First-principles data

| Compound | Space group | System | observed | Method | Remark | Result |
|---|---|---|---|---|---|---|
| Cs2PdSb2 | Cmcm | - | - | AM05 | doubtful: it includes the strain energy of another functional's geometry | formation enthalpy -0.56 eV atom⁻¹ |
| CoFe3PdNi | Pm | - | - | DFT-PBEsol | - | net magnetization 1.74 μB per atom |
| BaSrAu2P2 | Pmm2 | 2 + 2 superlattice | - | DFT-r2SCAN | - | mean density of states in a window of roughly ±0.4 eV centred on EF 0.196 states/eV per atom |
| Hf2Sc2IrNi2Zn | R3m | 4 + 4 superlattice | - | DFT-PBEsol | - | formation enthalpy -0.57 eV atom⁻¹ |
| C54 TiSi2 | - | - | a = 4.8, b = 8.268, c = 8.552 Å (diffraction, on the paper's own axes), density 4.043 g/cm³ | DFT-r2SCAN | - | lattice parameter a 4.776 Å; lattice constant b 8.226 Å; c-axis lattice parameter 8.528 Å; mass density 4.125 g/cm3; mean distance to the closest neighbouring atom 2.529 Å; mean bond length at the Ti site for 10-fold coordination 2.669 Å |
| HfTiGe | P4/nmm | - | - | rSCAN | - | mean density of states in a window of roughly ±0.4 eV centred on EF 0.729 states/eV per atom |
| MgNb2C | R-3m | - | - | OFR2 | - | formation enthalpy -0.34 eV atom⁻¹ |
| WVS4 | Cmm2 | - | - | r2SCAN+rVV10 | - | mean density of states in a window of roughly ±0.4 eV centred on EF 0.436 states/eV per atom |
| Li2Cd2Ag | P4/m | 1 + 1 superlattice | - | MS-PBEl | - | mean density of states in a window of roughly ±0.4 eV centred on EF 0.305 states/eV per atom |
| MgAgHf2Zr2Pd2 | P4mm | 1 + 1 superlattice | - | DFT-HSE06 | - | mean density of states in a window of roughly ±0.4 eV centred on EF 0.424 states/eV per atom |
| Fe2CoAl2Ga2 | Cmm2 | 2 + 2 superlattice | - | PET-OMat-S (machine-learned potential) | - | Hill shear modulus 92.02 GPa; VRH-averaged elastic modulus E 228.5 GPa; Poisson's ratio νH in the Hill approximation 0.241; isotropic aggregate VP 6.427 km s⁻¹; transverse sound velocity vt of the polycrystalline aggregate 3.752 km s⁻¹; Debye temperature from elastic constants 524.1 K |
| B2AsP | P-4m2 | 3 + 3 superlattice | - | DFT-r2SCAN | - | photon energy at which the absorption coefficient reaches 10 μm⁻¹ 3.626 eV; power reflection coefficient at 589 nm 27.36 %; n at 589 nm 3.194; extinction coefficient k at 589 nm 0.004; n at 193 nm 3.303; extinction coefficient k at 193 nm 4.178 |